First-principles data

In experiments on H3O6RbSe2 (P212121), a = 5.899, b = 6.243, c = 17.909 Å (diffraction, on the paper's own axes). Within vdW-DF2, H3O6RbSe2 (space group P212121) is found to have a lattice constant a of 6.037 Å, a lattice constant b of 6.475 Å and a lattice constant c of 18.132 Å.
In the lab, Ni31Si12 (P321) shows a = 6.671 Å (trigonal P321, diffraction). γ-Ni31Si12 was studied in BLYP, where its lattice constant a equals 6.770 Å and its lattice constant c equals 12.564 Å.
When GaSb (F-43m) is measured, the band gap is 0.81 eV (zincblende, 4 K). gallium antimonide-I (based on the r²SCAN-rVV10 crystal structure) was studied in HSE06, changed by as much as spin-orbit coupling changes the semilocal one, where its theoretical band gap equals 0.66 eV.
In experiments on Mg2SiO4 (Pnma), the volume is 10.37 Å³/atom (diffraction). forsterite (magnesium orthosilicate) was studied in LDA, where its volume equals 10.0 Å³ per atom.
Measurements on Bi2Se3 (R-3m) find a formation enthalpy of -0.2906 eV/atom. Within GGA-PBE, rhombohedral Bi2Se3 (space group R-3m) is found to have an energy of formation of -0.39 eV per atom.
Within PBE0, tetragonal FeTe (space group P4/nmm) (remark: in its own antiferromagnetic order) is found to have a net moment of 0.00 μB per atom.
KY(TeO3)2 (space group Pnma) (on the r2SCAN structure) was studied in HISS, where its theoretical band gap equals 4.70 eV.
When Ru2Si3 (Pbcn) is measured, the band gap is 0.7 eV (orthorhombic, resistivity vs temperature). Within SCAN, ruthenium sesquisilicide (space group Pbcn) is found to have a theoretical band gap of 0.63 eV.